## α-nitrogen (Pa-3)
PBEsol+D3(BJ) results
V/N: 23 Å^3/atom

## HfTeH2 (R3m)
vdW-DF-cx results
V/N: 14 Å^3/atom

## chalcopyrite silver gallium telluride
PET-OMat-S (machine-learned potential) results
V/N: 32 Å^3/atom
experimental value: volume 29.51 Å³/atom (diffraction)

## AgCuIn2Te4 (I-4), at p = 4 GPa
PET-OMat-S+D3(BJ) (machine-learned potential) results
V/N: 29 Å^3/atom

## ordered Cd0.5Zn0.5Al0.5In1.5O4 (R3m)
r2SCAN+rVV10 results
V/N: 12 Å^3/atom

## BeCd3S4 (P-43m)
DFT (PBEsol) results
V/N: 22 Å^3/atom

## LaAlGe (lanthanum aluminum germanide) (I4_1md)
r2SCAN+rVV10 results
V/N: 23 Å^3/atom
experimental value: volume 23.23 Å³/atom (diffraction)

## Zn2SnTeSe3 (Cm)
HSE06 hybrid DFT results
V/N: 28 Å^3/atom

## ordered CdTe0.75Se0.25 (P-43m)
DFT (PBEsol) results
V/N: 33 Å^3/atom

## K2Ca2BiAs (P4mm)
DFT-LDA results
V/N: 34 Å^3/atom

## MgScCu4 (F-43m), -2% uniaxial strain along [111]
DFT-LDA results
V/N: 14 Å^3/atom

## LiSnP (R-3m)
SevenNet-0 (machine-learned potential) results
V/N: 21 Å^3/atom

## AgInAu (Ima2)
DFT-LDA results
V/N: 19 Å^3/atom

## In3AlNP3 (Cm)
GFN1-xTB (tight binding) results
V/N: 22 Å^3/atom

## BaCdGa2Al (I-4m2)
PET-MAD-S 1.6 (machine-learned potential) results
V/N: 24 Å^3/atom

## KPF6 (Fm-3m)
DFT-LDA results
V/N: 17 Å^3/atom
experimental value: KPF6 (Pa-3): volume 14.32 Å³/atom (diffraction)

## NaLi2BrI2 (I4/mmm)
r2SCAN meta-GGA results
V/N: 27 Å^3/atom

## CaZrO3 (calcium zirconate) (R3c)
PET-OMAD-S (machine-learned potential) results
V/N: 13 Å^3/atom
experimental value: CaZrO3 (Pm-3m): volume 12.99 Å³/atom (diffraction)

## Zr2AgIn (P4/mmm)
r2SCAN+rVV10 results
V/N: 21 Å^3/atom

## FrBaF3 (R3c)
N12 results
V/N: 25 Å^3/atom

## SrCa2Al (P4mm)
r2SCAN meta-GGA results
V/N: 37 Å^3/atom

## Ag (silver) (Fm-3m)
EAM (force field) results
V/N: 17 Å^3/atom
experimental value: volume 17.06 Å³/atom (diffraction)

## Lu3InS6 (R3)
WC results
V/N: 23 Å^3/atom

## Ga2AlNP2 (P3m1), +2% biaxial strain in the (0001) plane
PBEsol+D3 results
V/N: 18 Å^3/atom